DFT results

- SnSi3O8 [C2/m], +2% uniaxial strain along [010]: LDA calculated smallest direct gap 2.831 eV
- SrAl$_{2}$TiO$_{6}$ [R32, #155], at the lattice parameters of SrAl$_{2}$ZrO$_{6}$: PBEsol calculated smallest direct gap 1.931 eV
- calcite CaCO$_{3}$ [R$\bar{3}$c, #167]: PBE0@PBE calculated smallest direct gap 8.142 eV
- SnGeSeS$_{3}$ [P1, #1], -1.5% strain along the [001] axis, no transverse cell relaxation: r2SCAN calculated smallest direct gap 2.167 eV
- BaSiO$_{3}$ [Amm2, #38], +1% biaxial strain parallel to (001): PBE0@PBE calculated smallest direct gap 5.871 eV
- monoclinic InGaO$_{3}$: HSE06@PBE calculated smallest direct gap 3.410 eV; vs experiment: band gap 3.3 eV (β-Ga2O3 type, approximate)
- HfTiZr$_{2}$O$_{8}$ [Immm, #71]: B3LYP calculated smallest direct gap 4.439 eV
- MgZn2O3 [P3m1], -3% biaxial strain in the (0001) plane: SCAN calculated smallest direct gap 1.683 eV; vs experiment: MgZn2O3 (alloy, P63mc): band gap 3.99 eV (film, optical transmission)